Simulation summary

Experimentally, ZnS (F-43m) has a volume of 19.84 Å³/atom (diffraction). According to hybrid DFT (HSE06), cubic ZnS has a mean atomic volume of 19.9 Å3/atom. According to rev-vdW-DF2, Sc₂Zn₂O₅ in P-3m1 has a C33 of 65.30 GPa, a C44 of 4.76 GPa and a ν_H of 0.352. At the vdW-DF2 level, RuOCl₂ in Immm (at 4 GPa) shows a mean atomic volume of 18.1 Å3/atom. At the DFT (r2SCAN) level, V₄AuAlB₂ in P-6m2 shows a C33 of 309.9 GPa, a C44 of 98.00 GPa, a ν_H of 0.266, a v_L (polycrystal) of 6.410 km/s, a transverse sound velocity v_t of the polycrystalline aggregate of 3.621 km/s and a θ_D from elastic constants of 514.8 K. According to DFT (LDA), Co₁₅AgSn₄ in P4/mmm (remark: doubtful: it includes the strain energy of another functional's geometry) has a formation energy of 0.21 eV/atom. According to r2SCAN+D3(BJ), InAl₆P₇ in R3m (+1% uniaxial strain along [11-20]) has a calculated electronic band gap of 1.28 eV. According to hybrid DFT (HSE06), Hf₂AuAl in I4/mmm (remark: doubtful: it includes the strain energy of another functional's geometry) has a formation energy of -0.41 eV/atom. At the MEAM (force field) level, L12 FePt₃ in Pm-3m (-0.8% biaxial strain in the (001) plane) (remark: not the ground state) shows a strain energy of 1.383 meV atom⁻¹ and an average of the two in-plane principal stresses (tension taken as positive) of -1.998 GPa. According to BLYP, Ga₃AlPAs₃ in P3m1 has a calculated E_g (direct) of 0.964 eV. According to PBEsol+SOC, Ti₂MoIr₂CoAl₂ in P-4m2 has a net magnetization of 0.04 μB per atom. Measurements on unstrained MnSO4 (Cmcm) find a volume of 12.09 Å³/atom (diffraction). According to DFT (PBEsol), MnSO4 in Cmcm (-3.6% biaxial strain in the (001) plane) has a mean atomic volume of 11.6 Å3/atom. At the hybrid DFT (HSE06) level, NpP in P63/mmc (remark: doubtful: it relaxed to a cell whose proportions differ from the given one's by over 8%) shows a mean atomic volume of 25.4 Å3/atom. At the DFT (r2SCAN) level, ordered CoSi₀.₅Ge₀.₅ in Cm (-0.8% uniaxial strain along [001]) shows a first-shell Si bond distance (max.) of 2.838 Å and an average transverse strain of 0.250 %. At the hybrid DFT (HSE06) level, Bi₄S₂SeTe₃ in Imm2 shows a density of electronic states g(E) within roughly 0.2 eV on either side of the Fermi level of 0.296 states/eV per atom. When LaH2 (Fm-3m) is measured, the volume is 15.00 Å³/atom (diffraction). At the hybrid DFT (HSE06) level, fluorite-type LaH₂ in Fm-3m shows a mean atomic volume of 15.0 Å3/atom. According to HISS, K₂Li₂HfTe₄ in C2/m (remark: doubtful) has an effective mass of electrons of 0.38 m0. According to DFT (r2SCAN), TeSeO₄ in Ima2 has an effective mass of electrons of 0.51 m0. According to r2SCAN+rVV10, CdGeCl₄ in C2/m has a calculated electronic band gap of 3.28 eV. According to DFT (r2SCAN), Sc₂GeTe in P-3m1 has a density of electronic states g(E) within roughly 0.4 eV on either side of the Fermi level of 0.620 states/eV per atom and an E − E(P63/mmc ordering) of 163.4 meV atom⁻¹. At the DFT (PBEsol) level, GaAl5P5As in P3m1 shows a calculated electronic band gap of 1.12 eV. At the r2SCAN+rVV10 level, GePb₈C₃ in P3m1 (+1% biaxial strain in the (0001) plane, other dimensions held) shows a nearest-neighbor distance averaged over all atoms of 2.454 Å, a minimum first-shell distance around C of 1.848 Å and a first-shell C bond distance (max.) of 2.287 Å. At the DFT (r2SCAN) level, TaNb2Ru8Co in Cm (-1.5% biaxial strain in the (001) plane) shows a density of electronic states g(E) within roughly 0.4 eV on either side of the Fermi level of 1.058 states/eV per atom, a strain energy of 12.35 meV atom⁻¹ and an average of the two in-plane principal stresses (tension taken as positive) of -9.366 GPa. According to DFT (PBEsol), Ta₂MoCo₆Al₃ in P4/mmm has a mean atomic volume of 12.3 Å3/atom. According to TM, Ru2CuNiAl4 in P4mm has a mean atomic volume of 12.8 Å3/atom.